## tetragonal Cs₂HgGeSe₄ in I4̄2m
HSE06 hybrid DFT results
theoretical band gap: 2.62 eV

## Rh2O3(II)-type indium oxide, +1.5% [010] uniaxial strain
evGW0@PBEsol results
theoretical band gap: 1.83 eV
lab value: unstrained In2O3 (Ia-3): band gap 2.6 eV (298 K, indirect)

## Sc2InAlN4 in C2/m
evGW0@r2SCAN results
theoretical band gap: 2.95 eV

## tetragonal ordered Cd₀.₂₅Hg₀.₅Zn₀.₂₅Te in I4̄
r2SCAN meta-GGA results
theoretical band gap: 0.41 eV

## rhombohedral BaAl₂B₂O₇ in R32
HSE06 hybrid DFT results
theoretical band gap: 4.16 eV
lab value: optical gap 6.19 eV

## rhombohedral ordered In₀.₂₅Al₀.₇₅Sb₀.₇₅As₀.₂₅ in R3m
SCAN0 results
theoretical band gap: 1.20 eV

## YPd2In in Fm-3m
PBEsol+DMFT results
theoretical band gap: 0.00 eV

## rhombohedral ordered InP₀.₈As₀.₂ in R3m
DFT (PBEsol) results
theoretical band gap: 0.25 eV

## tetragonal VIr₂Zn in P4/mmm, under 8 GPa pressure
DFT-LDA results
theoretical band gap: 0.00 eV

## hexagonal HfTiP in P6̄2m
DFT-LDA results
theoretical band gap: 0.00 eV

## CdZn4S3Se2 in R3m
vdW-DF2 results
theoretical band gap: 0.64 eV

## SrRuO3 in I4/mcm, +2% uniaxial strain along [001], other dimensions held
HSE06 hybrid DFT results
theoretical band gap: 0.00 eV
lab value: unstrained SrRuO3 (Pnma): band gap 0 eV (a metal, no gap)

## pyrite-type GeN₂ in Pa3̄, under biaxial strain of +1.5% in the (001) plane
DFT-LDA results
theoretical band gap: 2.18 eV

## orthorhombic ordered Mg₀.₇₅Cd₀.₂₅O in Pmm2
HSE06 hybrid DFT results
theoretical band gap: 2.54 eV

## monoclinic Fe₂CoB₂ in P2/m
HSE03 results
remark: doubtful: the cell isn't fully relaxed
theoretical band gap: 0.00 eV

## tetragonal Pb₄ZnS₃Se₂ in I4mm
HSE06 hybrid DFT results
theoretical band gap: 0.92 eV

## cubic Ca₂AuGa in Fm3̄m
HSE06 hybrid DFT results
theoretical band gap: 0.00 eV

## cubic LiHfIrGe in F4̄3m
B3PW91 results
theoretical band gap: 2.23 eV

## tetragonal SrCuSi₃ in I4mm
r2SCAN meta-GGA results
theoretical band gap: 0.00 eV

## Ca5TeSe4 in Immm
HSE06 hybrid DFT results
theoretical band gap: 2.61 eV

## monoclinic ordered YAgSe₀.₅S₁.₅ in Cm
HSE06 hybrid DFT results
theoretical band gap: 2.91 eV

## Cs4Sn3PbSb4 in P3m1, -2.4% biaxial strain in the (10-10) plane
HSE06 hybrid DFT results
theoretical band gap: 0.50 eV

## tetragonal TaW₅Nb₂ in I4/mmm, lattice fixed to that of TaW₅Mo₂
r2SCAN meta-GGA results
theoretical band gap: 0.00 eV

## rhombohedral CaWO₃ in R3̄c
HSE12 results
theoretical band gap: 0.00 eV

## tetragonal TaCu in P4/mmm
WC results
theoretical band gap: 0.00 eV

## rhombohedral Al₂AuZn₃ in R3̄m, lattice fixed to that of Mg₂AuZn₃
r2SCAN-L results
theoretical band gap: 0.00 eV

## PbI2 in Pnma
HSE06 hybrid DFT results
theoretical band gap: 3.01 eV
lab value: PbI2 (P-3m1): band gap 2.5 eV

## rhombohedral ordered In₀.₅Ga₀.₅N in R3m, under biaxial strain of +2% in the (0001) plane
mBJ results
theoretical band gap: 1.20 eV
lab value: In0.5Ga0.5N (alloy, wurtzite, P63mc): band gap 1.75 eV (film, 295 K, optical absorption)

## cubic Ti₆PtSn in Pm3̄
HSE06 hybrid DFT results
theoretical band gap: 0.00 eV

## β-silicon carbide, under biaxial strain of +1.5% in the (110) plane
AK13 results
theoretical band gap: 2.09 eV
lab value: unstrained SiC (3C, F-43m): band gap 2.3 eV (indirect)

## orthorhombic barium zirconate in C222₁, lattice fixed to that of BaTiO₃
HSE06 hybrid DFT results
theoretical band gap: 4.65 eV
lab value: unstrained BaZrO3 (Pm-3m): band gap 5.02 eV (powder, diffuse reflectance)

## monoclinic GaCl₂Br in C2/m, under 6 GPa pressure
HSE06+D3 results
theoretical band gap: 5.10 eV